DFT results

crystal & space group & system & functional & remark & result & experiment \\
\hline
Fe5GeB2 & I4/mcm & (001) surface & r²SCAN & - & surface energy γ 1.79 J/m2 & - \\
V$_2$Mn$_4$Al$_3$ & P-3m1 & - & r2SCAN+DMFT at 600 K with a fixed double counting, paramagnetic & - & DMFT gap in the paramagnetic phase 0.0 eV; largest instantaneous local magnetic moment along one axis from DMFT 2.19 μB; long-time local moment from DMFT 1.00 μB & - \\
Ca$_3$CoRhO$_6$ & R-3c & - & r²SCAN & the magnetic order is undecided & magnetic moment 0.36 μB per atom & saturation moment per atom 0.3636 μB (in a saturating field, field-induced saturation magnetisation) \\
LaPdAu & Cmcm & (010) slab & r²SCAN & - & surface energy γ 1.06 J/m2 & - \\
Zr$_2$NiAs & P2$_1$/m & - & r²SCAN & - & formation enthalpy -0.93 eV per atom & - \\
TiAsTe & Immm & - & revTPSS & - & formation enthalpy -0.79 eV per atom & - \\
ScZnAl & Immm & - & r²SCAN & the magnetic order is undecided & magnetic moment 0.05 μB per atom & - \\
Mg$_2$TeSe & P-4m2 & - & diffusion Monte Carlo on cohesion (with LDA's fixed nodes) & - & cohesive energy E$_{coh}$ from diffusion quantum Monte Carlo 3.30 eV per atom & - \\
Ca$_2$V$_3$O$_8$ & C2/m & - & r2SCANh & - & band gap calculated with the r2SCANh hybrid functional 1.70 eV; difference between the direct and fundamental band gaps (r2SCANh) 0.24 eV & - \\
V$_8$Al$_3$ & C2/m & - & r2SCAN+DMFT at 600 K with a fixed double counting, paramagnetic & - & DMFT gap in the paramagnetic phase 0.0 eV; effective mass enhancement from dynamical mean-field theory 1.29; γ$_{DMFT}$ per f.u. 33.1 mJ/(mol K²); largest instantaneous local magnetic moment along one axis from DMFT 1.87 μB; maximum persistent local moment μ$_{loc}$ (one Cartesian component, paramagnetic DMFT) 0.28 μB & - \\
ScTi$_4$N$_5$ & C2/m & - & r²SCAN & - & cell volume per atom 9.8 Å3/atom & - \\
MgZr$_2$Ag & P4/mmm & (001) slab & r²SCAN & - & surface energy γ 1.41 J/m2 & - \\